HSE06 run on monoclinic RuNi3Nb8 in C2/m, ε_biax = -1% in the (001) plane finished: volume = 15.4 Å³ per atom
r²SCAN run on cubic V3TaC4 in Pm-3m finished: volume = 9.6 Å³ per atom
HSE06 run on rhombohedral ordered Cd0.4Zn0.6S0.4Te0.6 in R3m, ε_biax = +2.4% in the (0001) plane finished: volume = 28.5 Å³ per atom
PET-OMAD-S (machine-learned potential) run on rhombohedral Al2Ga4BAs7 in R3m finished: volume = 21.4 Å³ per atom
GFN1-xTB (tight binding) run on GeSn6C in P3m1 finished: volume = 26.6 Å³ per atom
r²SCAN run on Ga2SiO5 in Pnnm finished: volume = 11.6 Å³ per atom
PBEsol run on rhombohedral Ga2InS2 in R3m finished: volume = 20.0 Å³ per atom
MACE-MPA-0 (machine-learned potential) run on cubic InRu2Nb in Fm-3m finished: volume = 16.2 Å³ per atom
optB88-vdW run on cubic GaPtZrLi in F-43m, ε_biax = +3% in the (001) plane finished: volume = 16.3 Å³ per atom
TPSS run on tetragonal ordered Mg0.8Cd0.2Te in I-4m2 finished: volume = 34.7 Å³ per atom
HISS run on Au2ZnSnSTe3 in Cm finished: volume = 28.7 Å³ per atom
PBEsol run on MgHg3SeTe2S in Pm finished: volume = 30.1 Å³ per atom
PET-OMAD-S (machine-learned potential) run on kesterite SnZnCu2S4, ε_biax = +3.6% in the (001) plane finished: volume = 19.8 Å³ per atom; vs expt.: unstrained SnZnCu2S4 (I-4): volume 20.02 Å³/atom (293 K, diffraction)
mBEEF run on hexagonal LiF in P6_3/mmc finished: volume = 9.2 Å³ per atom; vs expt.: LiF (Fm-3m): volume 8.17 Å³/atom (diffraction)
PET-MAD-S 1.6+D3(BJ) (machine-learned potential) run on monoclinic AuPS2 in Pm, ε_biax = -1% in the (100) plane finished: volume = 21.9 Å³ per atom
PBEsol0 run on rhombohedral ordered Ga0.8Al0.2N in R3m finished: volume = 11.0 Å³ per atom